{"formula": "rock salt ScBi", "sg": "Fm-3m", "xc": "PET-OMat-S (machine-learned potential)", "remark": "without LO-TO splitting", "maximum zone-center phonon frequency (no LO-TO splitting) [cm^-1]": 176}
{"formula": "CuAu-ordered Al₀.₅Ga₀.₅N", "case": "+2% biaxial strain in the (001) plane", "xc": "DFT-PBEsol", "remark": "without LO-TO splitting", "maximum zone-center phonon frequency (no LO-TO splitting) [cm^-1]": 660}
{"formula": "trigonal TaNbC", "sg": "P-3m1", "case": "+1.5% biaxial strain in the (11-20) plane, other dimensions held", "xc": "DFT-PBE", "remark": "without LO-TO splitting", "maximum zone-center phonon frequency (no LO-TO splitting) [cm^-1]": 617}
{"formula": "rhombohedral CuZnSn₂O₆", "sg": "R3", "xc": "SevenNet-0 (machine-learned potential)", "remark": "without LO-TO splitting", "maximum zone-center phonon frequency (no LO-TO splitting) [cm^-1]": 557}
{"formula": "hexagonal TiNbN₂", "sg": "P-6m2", "xc": "SevenNet-l3i5 (machine-learned potential)", "remark": "without LO-TO splitting", "maximum zone-center phonon frequency (no LO-TO splitting) [cm^-1]": 603}
{"formula": "monoclinic Mn₄FeNiB₄", "sg": "C2/m", "xc": "SevenNet-l3i5 (machine-learned potential)", "remark": "without LO-TO splitting", "maximum zone-center phonon frequency (no LO-TO splitting) [cm^-1]": 819}
{"formula": "CaC2-type BaO₂", "case": "-1% uniaxial strain along [100]", "experiment": "unstrained BaO2 (I4/mmm): highest zone-centre phonon 843 cm⁻¹ (powder, Raman)", "xc": "DFT-PBEsol", "remark": "without LO-TO splitting", "maximum zone-center phonon frequency (no LO-TO splitting) [cm^-1]": 919}
{"formula": "orthorhombic InBr", "sg": "Cmcm", "case": "-1% uniaxial strain along [100]", "xc": "rev-vdW-DF2", "remark": "without LO-TO splitting", "maximum zone-center phonon frequency (no LO-TO splitting) [cm^-1]": 93}
{"formula": "cubic Co₂PdGe", "sg": "Fm-3m", "xc": "SevenNet-l3i5 (machine-learned potential)", "remark": "without LO-TO splitting", "maximum zone-center phonon frequency (no LO-TO splitting) [cm^-1]": 244}
{"formula": "Al8Se7S", "sg": "Cm", "xc": "MACE-MPA-0+D3(BJ) (machine-learned potential)", "remark": "without LO-TO splitting", "maximum zone-center phonon frequency (no LO-TO splitting) [cm^-1]": 434}
{"formula": "Sr2HfSnO6", "sg": "I4/m", "case": "-1% uniaxial strain along [110]", "xc": "SevenNet-0+D3(BJ) (machine-learned potential)", "remark": "without LO-TO splitting", "maximum zone-center phonon frequency (no LO-TO splitting) [cm^-1]": 775}
{"formula": "wurtzite ZnS", "sg": "P6₃mc", "experiment": "ZnS (F-43m): highest zone-centre phonon 278 cm⁻¹ (at 16 K, by Raman scattering)", "xc": "Stillinger-Weber (force field)", "remark": "without LO-TO splitting", "maximum zone-center phonon frequency (no LO-TO splitting) [cm^-1]": 473}
{"formula": "tetragonal VWCr₂N₂", "sg": "P4mm", "xc": "PET-OMat-S (machine-learned potential)", "remark": "without LO-TO splitting", "maximum zone-center phonon frequency (no LO-TO splitting) [cm^-1]": 621}
{"formula": "rhombohedral ordered Ge₀.₂Si₀.₈C", "sg": "R3m", "xc": "GFN1-xTB (tight binding)", "remark": "without LO-TO splitting", "maximum zone-center phonon frequency (no LO-TO splitting) [cm^-1]": 770}
{"formula": "w-BN", "sg": "P63mc", "case": "+3% uniaxial strain along [11-20]", "experiment": "unstrained BN (hexagonal, AA' stacking, P63/mmc): highest zone-centre phonon 1366 cm⁻¹ (Raman spectroscopy)", "xc": "DFT-PBEsol", "remark": "without LO-TO splitting", "maximum zone-center phonon frequency (no LO-TO splitting) [cm^-1]": 1104}
{"formula": "trigonal NbS₂", "sg": "P-3m1", "experiment": "NbS2 (3-layer polytype, R3m): highest zone-centre phonon 450 cm⁻¹ (Raman spectroscopy)", "xc": "PBE+D3(BJ)", "remark": "without LO-TO splitting", "maximum zone-center phonon frequency (no LO-TO splitting) [cm^-1]": 406}
{"formula": "W6C5", "sg": "C2/m", "xc": "PET-OMat-S (machine-learned potential)", "remark": "without LO-TO splitting", "maximum zone-center phonon frequency (no LO-TO splitting) [cm^-1]": 710}
{"formula": "zinc-blende ZnSe", "sg": "F-43m", "experiment": "highest zone-centre phonon 205 cm⁻¹ (zinc blende, powder, 300 K, Raman scattering)", "xc": "MS2", "remark": "without LO-TO splitting", "maximum zone-center phonon frequency (no LO-TO splitting) [cm^-1]": 208}
{"formula": "trigonal CaGaGeH", "sg": "P3m1", "case": "+2% biaxial strain in the (0001) plane", "xc": "PET-OMAD-S (machine-learned potential)", "remark": "without LO-TO splitting", "maximum zone-center phonon frequency (no LO-TO splitting) [cm^-1]": 1192}
{"formula": "orthorhombic Cs₂PdAs₂", "sg": "Cmcm", "xc": "DFT-PBE", "remark": "without LO-TO splitting", "maximum zone-center phonon frequency (no LO-TO splitting) [cm^-1]": 278}
{"formula": "hexagonal WMoS₂Te₂", "sg": "P-6m2", "xc": "rev-vdW-DF2", "remark": "without LO-TO splitting", "maximum zone-center phonon frequency (no LO-TO splitting) [cm^-1]": 400}
{"formula": "trigonal Mg₂ZnO₃", "sg": "P-3m1", "case": "-0.5% uniaxial strain along [0001]", "xc": "PBEsol+D3(BJ)", "remark": "without LO-TO splitting", "maximum zone-center phonon frequency (no LO-TO splitting) [cm^-1]": 629}
{"formula": "PbSrHfNbO6", "sg": "F-43m", "xc": "MACE-MPA-0 (machine-learned potential)", "remark": "without LO-TO splitting", "maximum zone-center phonon frequency (no LO-TO splitting) [cm^-1]": 697}
{"formula": "cubic ordered Zn₀.₂₅Cd₀.₇₅Te", "sg": "P-43m", "case": "-3.6% uniaxial strain along [110], other dimensions held", "xc": "MACE-MPA-0 (machine-learned potential)", "remark": "without LO-TO splitting", "maximum zone-center phonon frequency (no LO-TO splitting) [cm^-1]": 164}